First-principles data

Formula, Space group, System, Functional, Remark, Result, experimental value
LiAuO2, Cmcm, -, GGA-PBEsol, doubtful, hole effective mass m_h* harmonically averaged over directions 1.900 m₀, -
BN, F-43m, -, HSE, -, computed minimum direct band gap 10.60 eV, "BN (hexagonal layered, P63/mmc): smallest direct gap 6.36 eV (film, 300 K, photocurrent excitation spectroscopy)"
AgMn2GaSe4, I-42m, -, PBE0, not the ground state, average volume per atom 25.6 Å³/atom, -
HfAlC2, P4/mmm, -, DFT-LDA, -, Debye temperature from elastic wave velocities 552.6 K, -
SnCoGe, F-43m, -, PET-OMAD-S (machine-learned potential), -, K_0 115 GPa, -
RhCu2Al, F-43m, -, HSE, -, wavenumber of the lowest-lying optical phonon at the Brillouin zone centre (negative if imaginary) 158.2 cm⁻¹, -
SiSSe, Ima2, +2% (010) biaxial strain, HSE06+D3, -, lattice constant a 5.794 angstrom; lattice constant b 10.27 angstrom; c-axis lattice parameter 5.843 angstrom; density 2.657 g/cm3; mean NN distance 2.186 angstrom; minimum first-shell distance around Se 2.275 angstrom, "unstrained SiSSe (phase not stated): density 2.67 g/cm³ (orthorhombic, shock-synthesised, X-ray density)"
TiZr2Pt, Ama2, on the lattice of TiNb2Pt, r²SCAN, -, electron-phonon interaction constant lambda 0.635; electron mean free path λ (300 K) 2.486 nm, -
AsP3, R3, -, QSGW, -, computed minimum direct band gap 2.124 eV, -
NbPtS3Se, P3m1, -, HSE06+D3(BJ), -, ΔH_f -0.58 eV atom⁻¹, -
LaH2I, P-3m1, "+5.4% shear, axes [11-20] and [0001]", HSE06+D3, without LO-TO splitting, highest-frequency Γ mode without LO–TO splitting 1062 cm⁻¹, -
Hf6PtAl2, P-62m, -, r²SCAN, -, lattice constant a 7.917 angstrom; c-axis lattice parameter 3.338 angstrom; density 12.10 g/cm3; mean NN distance 2.830 angstrom; minimum first-shell distance around Hf 2.694 angstrom; longest Hf–neighbour distance in the first coordination sphere 3.338 angstrom, "a = 7.905, c = 3.344 Å (polycrystal, X-ray powder diffraction)"